L11 PtPd
functional: DFT (PBE)
average DOS within approximately ±0.2 eV of the Fermi level: 1.944 states/eV per atom
average electron speed at the Fermi level: 3.279 10⁵ m/s

Hf2V [P-6m2]
functional: revPBE
average DOS within approximately ±0.2 eV of the Fermi level: 1.002 states/eV per atom
average electron speed at the Fermi level: 2.754 10⁵ m/s

WReSe4 [P-6m2]
functional: rev-vdW-DF2
average DOS within approximately ±0.2 eV of the Fermi level: 0.588 states/eV per atom
spin polarization ratio near the Fermi energy: 11.91 %
maximum site-projected spin moment: 0.339 Bohr magnetons

RuCoNiSi6 [P3m1], ε_[11-20] = -1%, uniaxial
functional: DFT (PBE)
average DOS within approximately ±0.2 eV of the Fermi level: 0.373 states/eV per atom
energy difference ΔE with respect to the unstrained lattice: 0.637 meV atom⁻¹
longitudinal stress in uniaxial tension (+) or compression (−): -1.235 GPa

CaNiH3 [Pm-3m]
functional: DFT (PBEsol)
average DOS within approximately ±0.2 eV of the Fermi level: 0.172 states/eV per atom

MoFe2B4 [Immm]
functional: DFT-LDA
average DOS within approximately ±0.2 eV of the Fermi level: 0.585 states/eV per atom
spin polarization ratio near the Fermi energy: -54.00 %
maximum site-projected spin moment: 0.640 Bohr magnetons

TiAlO3 [R3c]
functional: DFT-LDA
average DOS within approximately ±0.2 eV of the Fermi level: 0.496 states/eV per atom
spin polarization ratio near the Fermi energy: 88.30 %
maximum site-projected spin moment: 0.665 Bohr magnetons

B2 FeRh [Pm-3m]
functional: DFT (PBE)
average DOS within approximately ±0.2 eV of the Fermi level: 1.026 states/eV per atom
average electron speed at the Fermi level: 3.032 10⁵ m/s
spin polarization ratio near the Fermi energy: -80.91 %
VRH shear modulus G: 77.21 GPa
aggregate Young's modulus Y (VRH): 205.1 GPa
elastic modulus C11: 261.2 GPa
lab value: Young's modulus = 170 GPa (measured Young's modulus)

SrLi2Ga [R-3m]
functional: r2SCAN meta-GGA
average DOS within approximately ±0.2 eV of the Fermi level: 0.514 states/eV per atom
average electron speed at the Fermi level: 4.438 10⁵ m/s

CoPtPd2Ni4 [P4mm]
functional: DFT-LDA
average DOS within approximately ±0.2 eV of the Fermi level: 1.495 states/eV per atom
spin polarization ratio near the Fermi energy: -59.39 %
maximum site-projected spin moment: 1.900 Bohr magnetons

HfCoRuSi2 [Cmme]
functional: DFT (PBEsol)
average DOS within approximately ±0.2 eV of the Fermi level: 0.632 states/eV per atom

NiSi2 [Fm-3m], +2.4% uniaxial strain along [001]
functional: r2SCAN meta-GGA
average DOS within approximately ±0.2 eV of the Fermi level: 0.273 states/eV per atom
average electron speed at the Fermi level: 7.195 10⁵ m/s